First-principles data

Calculations on Al2W3 (space group R-3m) with hybrid DFT (HSE06) (remark: doubtful: it includes the strain energy of another functional's geometry) yield a formation enthalpy of 0.0 eV per atom.

When Mn1 N1 (theta-Mn1 N1, tetragonally distorted NaCl type, I4/mmm) is measured, the ordered moment is 3.3 μB (for Mn, 300 K, neutron powder diffraction). Calculations on Mn1 N1 (space group I4/mmm) with DFT-LDA yield an electronic density of states near the Fermi level (within about 0.4 eV) of 0.685 states/eV per atom and a largest local spin magnetic moment μ_spin of 2.654 μ_B.

With rev-vdW-DF2, we obtain for Br1 Ga2 I1 (space group C2/m) ((001) biaxial strain, ε∥ = -2.4%, ε⊥ = 0) a theoretical bandgap energy of 0.5 eV.

Calculations on Ag4 Al5 Ni1 (space group P3m1) with mBEEF (remark: doubtful: it includes the strain energy of another functional's geometry) yield a formation enthalpy of -0.1 eV per atom.

Calculations on NbMnSe5 (space group P21/m) with r2SCAN+rVV10 (remark: not the ground state) yield a magnetization M of 0.5 μB per atom.

With PET-MAD-S 1.6 (machine-learned potential), we obtain for F1 N1 Si1 Sn1 Zn6 (space group F-43m) an atomic volume of 16 Å³/atom.

With DFT (r2SCAN), we obtain for 2H delafossite AgAlO2 (shear strain of +2.25% between the [0001] and [11-20] directions) a me* of 0.52 mₑ.

With hybrid DFT (HSE06), we obtain for F6 Rb3 Sb1 (space group R3) ((0001)-plane biaxial strain: +1%) an atomic volume of 22 Å³/atom.

Calculations on Ni2CuSn (space group Fm-3m) (-3% biaxial strain in the (111) plane, other dimensions held) with DFT (r2SCAN) yield a mean nearest-neighbour (NN) spacing of 2.490 Å, a minimum distance from Sn to its nearest neighbors of 2.500 Å and a longest Sn–X distance (X = first-shell neighbor) of 2.542 Å.

With DFT-LDA, we obtain for Ge1 Ir3 Mn2 (space group P-3m1) (pressure: 6 GPa) an electronic density of states near the Fermi level (within about 0.2 eV) of 0.543 states/eV per atom, a spin polarisation near the Fermi level of 18.08 % and a largest local spin magnetic moment μ_spin of 3.344 μ_B.

Calculations on F2 Xe1 (space group I4/mmm) (pressure: 8 GPa) with B1WC yield a theoretical minimum direct band gap of 3.543 eV.

Calculations on In2 O12 W3 (space group Pbcn) ((001)-plane biaxial strain: +3%) with r2SCAN+D3(BJ)+SOC yield a total energy per atom referenced to zero strain of 6.440 meV atom⁻¹ and an average in-plane stress (σxx + σyy)/2 (tensile > 0) of 1.847 GPa.

Calculations on BaPtCdGa2 (space group I-4m2) (-0.75% uniaxial strain along [110]) with DFT (r2SCAN) yield an electronic density of states near the Fermi level (within about 0.2 eV) of 0.618 states/eV per atom, a total energy per atom referenced to zero strain of 0.095 meV atom⁻¹ and a longitudinal stress in uniaxial tension (+) or compression (−) of -0.265 GPa.

With GFN1-xTB (tight binding), we obtain for C1 Ge10 Si1 Sn4 (space group P1) ((001) biaxial strain, ε∥ = -2.25%, ε⊥ = 0) a total energy per atom referenced to zero strain of 4.921 meV atom⁻¹ and an average in-plane stress (σxx + σyy)/2 (tensile > 0) of -1.345 GPa.

In experiments on unstrained Cu1 Rh2 Se4 (Fd-3m), the band gap is 0 eV (a metal, no gap). With DFT (PBEsol), we obtain for Cu1 Rh2 Se4 (space group Fd-3m) ((100) biaxial strain, ε∥ = -2.25%, ε⊥ = 0) a theoretical bandgap energy of 0.0 eV.

Calculations on As3 Gd2 Ir4 Mn1 (space group P-4m2) with DFT (r2SCAN) yield a S-wave velocity of the polycrystalline material of 2.224 km/s and an elastic Debye temperature θD of 284.9 K.

Calculations on C10H10F6IN2P (space group C2/m) with DD-PBE0 yield a theoretical bandgap energy of 6.6 eV.

Calculations on C3 N2 V2 Zr3 (space group I4/mmm) with hybrid DFT (HSE06) yield a formation enthalpy of -1.1 eV per atom.

With B1WC, we obtain for C6 F1 I2 N3 O6 (space group C2) a theoretical bandgap energy of 3.2 eV.

With SCAN, we obtain for body-centered cubic Al (pressure: 10 GPa) an electronic density of states near the Fermi level (within about 0.2 eV) of 0.387 states/eV per atom and a mean magnitude of the group velocity on the Fermi surface of 16.29 10⁵ m/s.

Calculations on Mg1 Mn1 Ru2 (space group R-3m) ((0001) biaxial strain, ε∥ = +3%, ε⊥ = 0) with hybrid DFT (HSE06) yield a theoretical bandgap energy of 0.0 eV.

Calculations on Ba1 Mn4 O7 (space group P63/m) with SevenNet-0 (machine-learned potential) (remark: not the ground state) yield a shear modulus (VRH average) of 28.71 GPa, a modulus of elasticity (Hill average) of 77.82 GPa, a stiffness matrix element C11 of 136.8 GPa, a stiffness matrix element C12 of 85.52 GPa, a stiffness matrix element C13 of 60.76 GPa and a stiffness matrix element C33 of 125.3 GPa.

Calculations on Pb2FeBiO6 (space group Fm-3m) (on the lattice of Ba2FeBiO6) with DFT (PBEsol) yield an electronic density of states near the Fermi level (within about 0.2 eV) of 0.163 states/eV per atom, a spin polarisation near the Fermi level of -83.95 % and a largest local spin magnetic moment μ_spin of 2.456 μ_B.

Experiment gives unstrained C1 Nb1 (NaCl type, Fm-3m) a Debye temperature of 637 K (298 K, diffraction, X-ray Debye-Waller factors). Calculations on C1 Nb1 (space group Immm) (with the lattice vectors of NbB) with DFT (r2SCAN) yield an elastic Debye temperature θD of 764.0 K.

With DFT (PBEsol), we obtain for Al1 In1 Mg1 Te4 (space group I-4) a formation enthalpy of -0.5 eV per atom.

With TM, we obtain for Ga1 Pd2 Pt1 (space group Fmmm) an electronic density of states near the Fermi level (within about 0.4 eV) of 0.592 states/eV per atom.

Calculations on MnB2GeO6 (space group R-3) (no spin) with mTASK yield a theoretical bandgap energy of 0.0 eV.

With SevenNet-l3i5+D3(BJ) (machine-learned potential), we obtain for delafossite CuInO2 (space group R-3m) (-1% [1-100] uniaxial strain) a lowest q = 0 optical phonon frequency ν_opt (minus sign if imaginary) of 120.0 cm⁻¹.

Calculations on As1 Na3 S4 (space group Pmn21) with DFT (r2SCAN) yield an atomic volume of 27 Å³/atom.

As measured, unstrained B1 Co2 (tetragonal CuAl2-type, I4/mcm) has an ordered moment of 0.8 μB (for Co). Calculations on B1 Co2 (space group I4/mcm) ((001)-plane biaxial strain: -1.2%) with DFT (PBEsol) yield an electronic density of states near the Fermi level (within about 0.2 eV) of 0.995 states/eV per atom, a spin polarisation near the Fermi level of -48.97 %, a largest local spin magnetic moment μ_spin of 0.917 μ_B, a magnetocrystalline anisotropy per atom (positive favours an easy axis over an easy plane) of 0.009 meV atom⁻¹, a uniaxial magnetocrystalline anisotropy constant Ku (positive for easy axis) of 0.166 MJ/m³ and a M_orb for the most magnetic atomic species of 0.032 μ_B.

With DFT (PBEsol), we obtain for Hg1 Mn1 Zn3 Zr1 (space group R3m) (+0.8% [0001] uniaxial strain) an atomic volume of 16 Å³/atom.

Calculations on AgSnGe2Te4 (space group P2/m) with PET-OMat-S (machine-learned potential) yield an atomic volume of 28 Å³/atom.